DFT results

Task: estimate the LDA result for TiAs in Fm-3m.
Answer: stiffness matrix element C44 44.27 GPa, Poisson's ratio (Hill) 0.273, isotropic aggregate V_P 6.137 km/s, transverse wave speed c_T in a polycrystalline solid 3.429 km/s and θ_D from the mean sound velocity 447.3 K

Q: What does PBEsol give for WAl in P4/mmm (at the lattice parameters of TiAl)?
A: The stiffness matrix element C44 is 92.81 GPa.

Task: estimate the PET-OMat-S (machine-learned potential) result for Zr3Sn3N8 in R3.
Answer: stiffness matrix element C44 30.60 GPa, Poisson's ratio (Hill) 0.374, isotropic aggregate V_P 5.396 km/s, transverse wave speed c_T in a polycrystalline solid 2.424 km/s and θ_D from the mean sound velocity 323.8 K

Q: What does PET-OMat-S (machine-learned potential) give for calcite-type GaBO3?
A: The stiffness matrix element C44 is 66.69 GPa, the Poisson's ratio (Hill) is 0.270, the isotropic aggregate V_P is 7.997 km/s, the transverse wave speed c_T in a polycrystalline solid is 4.489 km/s and the θ_D from the mean sound velocity is 716.9 K.

Q: What does PET-MAD-S 1.6+D3(BJ) (machine-learned potential) give for In3GaSe2S2 in P3m1?
A: The stiffness matrix element C44 is 10.25 GPa.

Task: estimate the PET-OMat-S (machine-learned potential) result for NbNi9In2 in P4/mmm.
Answer: stiffness matrix element C44 99.36 GPa, Poisson's ratio (Hill) 0.305, isotropic aggregate V_P 5.449 km/s, transverse wave speed c_T in a polycrystalline solid 2.886 km/s and θ_D from the mean sound velocity 411.0 K

Task: estimate the MACE-MPA-0 (machine-learned potential) result for InAlO3 in R32.
Answer: stiffness matrix element C44 79.93 GPa, Poisson's ratio (Hill) 0.299, isotropic aggregate V_P 7.199 km/s, transverse wave speed c_T in a polycrystalline solid 3.855 km/s and θ_D from the mean sound velocity 579.1 K

Task: estimate the PET-MAD-S 1.6 (machine-learned potential) result for TiGeC2 in P63mc.
Answer: stiffness matrix element C44 63.40 GPa

Q: What does PET-OMat-S (machine-learned potential) give for ScFe5Sn2C2 in I4/mmm (remark: not the ground state)?
A: The stiffness matrix element C44 is 35.02 GPa.

Q: What does MACE-MPA-0 (machine-learned potential) give for AuIn3 in P4/mmm (remark: doubtful: it relaxed to a cell whose proportions differ from the given one's by over 8%)?
A: The stiffness matrix element C44 is 3.75 GPa, the Poisson's ratio (Hill) is 0.443, the isotropic aggregate V_P is 2.244 km/s, the transverse wave speed c_T in a polycrystalline solid is 0.717 km/s and the θ_D from the mean sound velocity is 83.57 K.

Task: estimate the SevenNet-l3i5 (machine-learned potential) result for BaPbHf2O6 in P4/mmm.
Answer: stiffness matrix element C44 73.07 GPa, Poisson's ratio (Hill) 0.269, isotropic aggregate V_P 5.522 km/s, transverse wave speed c_T in a polycrystalline solid 3.103 km/s and θ_D from the mean sound velocity 420.5 K

Q: What does PBE give for Au in Fm-3m?
A: The stiffness matrix element C44 is 26.75 GPa, the Poisson's ratio (Hill) is 0.436, the isotropic aggregate V_P is 3.014 km/s, the transverse wave speed c_T in a polycrystalline solid is 1.013 km/s and the θ_D from the mean sound velocity is 131.1 K.
Measurements on it find a C44 of 42.3 GPa (single crystal, 298 K), a Poisson's ratio of 0.42, a longitudinal speed of sound of 3.24 km/s (approximate), a transverse speed of sound of 1.2 km/s (polycrystal, 295 K) and a Debye temperature of 165 K (low-temperature value).

Task: estimate the PET-OMat-S (machine-learned potential) result for MgCoO2 in R-3m.
Answer: stiffness matrix element C44 95.54 GPa

Q: What does PET-MAD-S 1.6 (machine-learned potential) give for ScGa2Al5N8 in P-42m?
A: The stiffness matrix element C44 is 149.4 GPa.

Q: What does SevenNet-0 (machine-learned potential) give for ordered Cd0.2Zn0.8O in I-4m2?
A: The stiffness matrix element C44 is 48.05 GPa, the Poisson's ratio (Hill) is 0.384, the isotropic aggregate V_P is 5.355 km/s, the transverse wave speed c_T in a polycrystalline solid is 2.324 km/s and the θ_D from the mean sound velocity is 330.4 K.

Q: What does SevenNet-0 (machine-learned potential) give for Mg6CdSn in P4/mmm?
A: The stiffness matrix element C44 is 4.87 GPa, the Poisson's ratio (Hill) is 0.418, the isotropic aggregate V_P is 3.712 km/s, the transverse wave speed c_T in a polycrystalline solid is 1.396 km/s and the θ_D from the mean sound velocity is 167.2 K.

Task: estimate the Stillinger-Weber (force field) result for Cd2SSe in P3m1.
Answer: stiffness matrix element C44 33.44 GPa, Poisson's ratio (Hill) 0.240, isotropic aggregate V_P 4.448 km/s, transverse wave speed c_T in a polycrystalline solid 2.602 km/s and θ_D from the mean sound velocity 289.1 K

Task: estimate the EAM (force field) result for Fe2CuNi in P3m1.
Answer: stiffness matrix element C44 31.11 GPa, Poisson's ratio (Hill) 0.362, isotropic aggregate V_P 4.689 km/s, transverse wave speed c_T in a polycrystalline solid 2.181 km/s and θ_D from the mean sound velocity 322.3 K

Task: estimate the PBEsol result for Ge3S2Se in P-3m1.
Answer: stiffness matrix element C44 74.46 GPa, Poisson's ratio (Hill) 0.204, isotropic aggregate V_P 5.277 km/s, transverse wave speed c_T in a polycrystalline solid 3.217 km/s and θ_D from the mean sound velocity 391.2 K

Q: What does PET-OMAD-S (machine-learned potential) give for BeMg3S3Se in R3m?
A: The stiffness matrix element C44 is 12.31 GPa, the Poisson's ratio (Hill) is 0.364, the isotropic aggregate V_P is 5.699 km/s, the transverse wave speed c_T in a polycrystalline solid is 2.638 km/s and the θ_D from the mean sound velocity is 319.8 K.

Task: estimate the optB88-vdW result for trigonal Te in P3121.
Answer: stiffness matrix element C44 54.67 GPa, Poisson's ratio (Hill) 0.267, isotropic aggregate V_P 3.566 km/s, transverse wave speed c_T in a polycrystalline solid 2.012 km/s and θ_D from the mean sound velocity 205.1 K
When Te (P3121) is measured, the C44 is 31.3 GPa (single crystal, 295 K, sound velocity), the Poisson's ratio is 0.33 (hexagonal), the longitudinal speed of sound is 2610 m/s, the transverse speed of sound is 1.41 km/s (polycrystal, 98% dense, ultrasonic pulse-echo) and the Debye temperature is 153 K (low temperature limit).

Q: What does MACE-MPA-0 (machine-learned potential) give for TaCoRe in P3m1?
A: The stiffness matrix element C44 is 55.76 GPa, the Poisson's ratio (Hill) is 0.390, the isotropic aggregate V_P is 4.515 km/s, the transverse wave speed c_T in a polycrystalline solid is 1.918 km/s and the θ_D from the mean sound velocity is 262.6 K.

Q: What does PBE give for MnS in R-3m?
A: The stiffness matrix element C44 is 41.13 GPa, the largest on-site spin moment is 4.145 Bohr magnetons, the Poisson's ratio (Hill) is 0.273, the isotropic aggregate V_P is 5.586 km/s, the transverse wave speed c_T in a polycrystalline solid is 3.121 km/s and the θ_D from the mean sound velocity is 403.2 K.
Experimentally, MnS (NaCl type, Fm-3m) has a Debye temperature of 419 K (from elastic constants). Experimentally, MnS (α, Fm-3m) has an ordered moment of 5 μB (for Mn, low temperature, neutron diffraction).

Q: What does PBE give for Li3Zn in Fm-3m?
A: The stiffness matrix element C44 is 20.94 GPa and the Poisson's ratio (Hill) is 0.336.

Task: estimate the PET-OMat-S (machine-learned potential) result for ordered Nb0.5Ta0.5Si in P4/mmm (at the lattice parameters of HfTaSi2).
Answer: stiffness matrix element C44 22.08 GPa, Poisson's ratio (Hill) 0.352, isotropic aggregate V_P 4.986 km/s, transverse wave speed c_T in a polycrystalline solid 2.381 km/s and θ_D from the mean sound velocity 304.1 K

Q: What does PET-OMat-S (machine-learned potential) give for PdPt in P4/mmm (at the lattice parameters of PdNi)?
A: The stiffness matrix element C44 is 197.2 GPa, the Poisson's ratio (Hill) is 0.385, the isotropic aggregate V_P is 5.594 km/s, the transverse wave speed c_T in a polycrystalline solid is 2.422 km/s and the θ_D from the mean sound velocity is 344.9 K.

Q: What does AM05 give for fcc Ti?
A: The stiffness matrix element C44 is 67.28 GPa, the Poisson's ratio (Hill) is 0.357, the isotropic aggregate V_P is 5.956 km/s, the transverse wave speed c_T in a polycrystalline solid is 2.805 km/s and the θ_D from the mean sound velocity is 366.7 K.
When Ti (P63/mmc) is measured, the longitudinal speed of sound is 6.3 km/s, the transverse speed of sound is 3.125 km/s (polycrystal, 295 K) and the Debye temperature is 420 K (compiled low-temperature limit). When Ti (α hcp, P63/mmc) is measured, the Poisson's ratio is 0.32.

Task: estimate the vdW-DF-C09 result for SrInSn in P63/mmc.
Answer: stiffness matrix element C44 30.68 GPa, Poisson's ratio (Hill) 0.256, isotropic aggregate V_P 3.378 km/s, transverse wave speed c_T in a polycrystalline solid 1.934 km/s and θ_D from the mean sound velocity 204.5 K

Task: estimate the GFN1-xTB (tight binding) result for hexagonal close-packed Ru.
Answer: stiffness matrix element C44 131.1 GPa, Poisson's ratio (Hill) 0.224, isotropic aggregate V_P 5.860 km/s, transverse wave speed c_T in a polycrystalline solid 3.494 km/s and θ_D from the mean sound velocity 477.0 K
In experiments on it, the C44 is 182.2 GPa (single crystal, 295 K, picosecond acoustics), the Poisson's ratio is 0.25 (hcp), the longitudinal speed of sound is 6534 m/s (hcp), the transverse speed of sound is 3.93 km/s (single crystal, 295 K) and the Debye temperature is 600 K (hexagonal).

Task: estimate the MACE-MPA-0 (machine-learned potential) result for Sc2AlN3 in I-4m2 (remark: doubtful: it relaxed to a cell whose proportions differ from the given one's by over 8%).
Answer: stiffness matrix element C44 79.09 GPa

Q: What does MACE-MPA-0 (machine-learned potential) give for YBiO2Te in I4mm?
A: The stiffness matrix element C44 is 16.19 GPa, the Poisson's ratio (Hill) is 0.324, the isotropic aggregate V_P is 3.970 km/s, the transverse wave speed c_T in a polycrystalline solid is 2.027 km/s and the θ_D from the mean sound velocity is 248.2 K.

Task: estimate the MACE-MPA-0 (machine-learned potential) result for Ge2Si3C3Sn2 in R3m.
Answer: stiffness matrix element C44 7.43 GPa